Computed values

Ba2LaRuS2O4 in I4/mmm by HISS (remark: not the ground state) -> highest spin moment of any atom 1.909 μB
MnPtSe4 in P2/m, #10 by LDA -> highest spin moment of any atom 2.856 μB
KGdTe4(100) in P4/nbm, #125, thickness t = 13.5 Å by HSE12s -> highest spin moment of any atom 7.117 μB
MnC4N6 in P42/mnm, #136 by PBEsol+U (remark: not the ground state) -> highest spin moment of any atom 4.597 μB; vs measured: MnC4N6 (Pnnm): ordered moment = 4.61 μB (for Mn, neutron powder diffraction)
AgCoF4 in Cmmm, #65 by r2SCAN+rVV10 (remark: not the ground state) -> highest spin moment of any atom 3.075 μB
HfZr3VN5 in I4mm by HSE12s (remark: not the ground state) -> highest spin moment of any atom 2.211 μB
Rb19BaCu4Sb8 in Cm by AM05 (remark: doubtful: the moment doesn't fit the electron count, so bands are partly filled on this k-mesh) -> highest spin moment of any atom 0.023 μB
Zn17AgSe18 in R3m by r²SCAN (remark: doubtful) -> highest spin moment of any atom 0.040 μB
Cd6ZnS4Se3 in R3m, #160, Sb-for-S substitution (site 3 of 4), 1 out of 12 by r²SCAN -> highest spin moment of any atom 0.304 μB
MnGa2O4 in Fd-3m, #227 by BEEF-vdW (remark: not the ground state) -> highest spin moment of any atom 4.435 μB; vs measured: ordered moment = 3.6 μB (cubic, for Mn, 4.2 K)
α-NiMoO4 by PBEsol+U -> highest spin moment of any atom 1.644 μB; vs measured: ordered moment = 1.45 μB (for Ni, 1.5 K, neutron powder diffraction)
PrSF(100) in P4/nmm, #129, thickness t = 3.9 Å by r²SCAN -> highest spin moment of any atom 1.871 μB